Computed values

In the lab, CuGaO2 (R-3m) shows a volume of 11.32 Å³/atom (diffraction). At the DFT-LDA level, CuGaO2 (space group P3m1) (remark: doubtful: it relaxed to a cell whose proportions differ from the given one's by over 8%) shows a V/N of 10.8 Å³ per atom.

At the DFT (PBEsol) level, trigonal Al$_3$Nb$_3$C$_4$ (space group No. 156) shows an enthalpy of formation of 0.09 eV/atom.

In experiments on Cs2SnCl6 (Fm-3m), the optical gap is 4.66 eV (diffuse reflectance). At the DFT (r2SCAN) level, vacancy-ordered double perovskite cesium hexachlorostannate shows a computed smallest direct gap of 3.191 eV.

According to DFT (PBE), Sc2OSeTe (space group Cm) (remark: doubtful: it includes the strain energy of another functional's geometry) has an energy difference ΔE with respect to the R3m ordered configuration of -38.07 meV atom⁻¹.

According to rev-vdW-DF2, orthorhombic TaW (space group No. 65) (+1.2% equibiaxial strain in (001)) has a lowest optical phonon frequency at Γ (imaginary shown as negative) of 140.8 cm⁻¹.

According to PET-OMat-S (machine-learned potential), Ti2ZrMoSi4 (space group Pm) has an enthalpy of formation of -0.66 eV/atom.

At the MS2 level, a sheet of hafnium ditelluride shows a WF of 4.88 eV.

At the mBJ level, trigonal Al$_2$BN$_3$ (space group No. 156) (under an applied pressure of 4 GPa) shows a directional harmonic mean hole mass ⟨1/m$_h$*⟩⁻¹ of 0.899 m_e.

Measurements on Li3VO4 (Pmn21) find a volume of 10.65 Å³/atom (diffraction). At the PET-OMAD-S (machine-learned potential) level, Li3VO4 (space group Pmn21) shows a V/N of 10.5 Å³ per atom.

At the DFT (r2SCAN) level, rhombohedral MgCdHfGeO$_6$ (space group No. 146) shows a density ρ of 7.289 g/cm3, a mean NN distance of 1.966 Å, a cell parameter a of 5.232 Å, a c lattice constant of 13.95 Å and a mean bond length between the Hf site and its 6 nearest neighbours of 2.084 Å.

At the DFT (r2SCAN) level, monoclinic Hf$_3$Si$_3$N$_8$ (space group No. 5) (under an applied pressure of 10 GPa) shows a distance from nitrogen to the furthest atom in its first coordination sphere of 1.832 Å and a volume change of -4.781 %.

At the DFT (PBE) level, orthorhombic lanthanum indate (space group No. 62) ([010] axis strained uniaxially by +1.5%) shows a computed band-gap energy of 2.67 eV.

At the MACE-MPA-0 (machine-learned potential) level, FeB-type titanium monosilicide (space group No. 62) ([010] axis strained uniaxially by +1.5%) (remark: without LO-TO splitting) shows a highest phonon wavenumber at q = 0 (without LO–TO splitting) of 392 cm⁻¹.

At the DFT (PBE) level, orthorhombic cobalt monogermanide (space group No. 62) shows an enthalpy of formation of -0.11 eV/atom.

According to DFT (r2SCAN), tetragonal WCu (space group No. 129) (using the TiCu cell parameters) has a mean NN distance of 2.563 Å and a mean bond length between the W site and its 14 nearest neighbours of 2.834 Å.

According to HSE06@PBE, trigonal Cd$_2$HgS$_2$Se (space group No. 156) (+1.6% equibiaxial strain in (0001)) has a computed band-gap energy of 0.95 eV.

Experiment gives unstrained Ti3Au (Pm-3n) a volume of 16.54 Å³/atom (diffraction). At the DFT (r2SCAN) level, beta-Ti$_3$Au (-1% equibiaxial strain in (001)) shows a V/N of 16.2 Å³ per atom.

According to DFT (PBEsol), Ga4AlSbAs4 (space group I-4m2) has a CBM effective mass of 0.03 m_e.

According to DFT (PBEsol), tetragonal Ag$_2$La$_2$Si$_3$O$_{10}$ (space group No. 139) has a directional harmonic mean hole mass ⟨1/m$_h$*⟩⁻¹ of 1.888 m_e.

In experiments on PtSi (Pnma), the volume is 14.95 Å³/atom (diffraction). According to MACE-MPA-0 (machine-learned potential), PtSi (space group P213) has a V/N of 14.8 Å³ per atom.

According to DFT (PBEsol), trigonal Co$_2$NiSi$_6$ (space group No. 164) (remark: doubtful: it includes the strain energy of another functional's geometry) has an enthalpy of formation of -0.55 eV/atom.

At the MS2 level, PdPt3SiGe3 (space group Pm) (-1.5% biaxial strain in the (001) plane) shows an electronic density of states near the Fermi level (within about 0.2 eV) of 0.299 states/eV per atom.

According to DFT (PBE), tetragonal ordered Zr$_{0.5}$Ti$_{0.5}$N (space group No. 123) ([001] axis strained uniaxially by -1.5%) has a strain averaged over the two transverse directions of 0.289 %.

At the PET-OMAD-S (machine-learned potential) level, tetragonal Ba$_2$ZrSnO$_6$ (space group No. 123) (+1.5% equibiaxial strain in (100)) shows a V/N of 14.7 Å³ per atom.

According to Stillinger-Weber (force field), Cd4Zn2SSe5 (space group P3m1) (-1% biaxial strain in the (0001) plane) has a total energy per atom referenced to zero strain of 2.073 meV atom⁻¹ and a mean in-plane stress σ$_∥$ (positive = tensile) of -1.322 GPa.

According to HSE06@PBE, KNaSbNbO6 (space group F-43m) (+3% biaxial strain in the (110) plane) has a computed smallest direct gap of 3.611 eV.

According to PBEsol0, CrVO4-type PVO$_4$ (space group No. 63) (-3.6% uniaxial deformation along [100], cell otherwise fixed) (remark: not the ground state) has a net spin moment of 0.33 μB/atom.

According to DFT (r2SCAN), α-vanadium pentoxide ((100) biaxial strain, ε$_∥$ = +3%, ε$_⊥$ = 0) has a CBM effective mass of 2.94 m_e.

At the DFT (PBEsol) level, LiInO2 (space group I41/amd) (-2.4% biaxial strain in the (001) plane) shows a lowest optical phonon frequency at Γ (imaginary shown as negative) of 124.0 cm⁻¹, a mean electronic dielectric constant ε$_∞$ of 4.264, a polarization-averaged long-wavelength refractive index of 2.065 and a linear birefringence (e-ray index minus o-ray index) of 0.017.

According to DFT (PBE), MgZn5O6 (space group R3) (at 6 GPa) has a computed smallest direct gap of 1.241 eV.

Experiment gives TeO2 (P43212) a band gap of 3.58 eV (powder, 295 K, diffuse reflectance). At the DFT (PBE) level, paratellurite (tellurium dioxide) shows a computed band-gap energy of 2.38 eV.

At the DFT (PBE) level, monoclinic yttrium tantalate (space group No. 12) ([100] axis strained uniaxially by -1%) shows a distance from tantalum to the furthest atom in its first coordination sphere of 2.272 Å and a strain averaged over the two transverse directions of 0.304 %.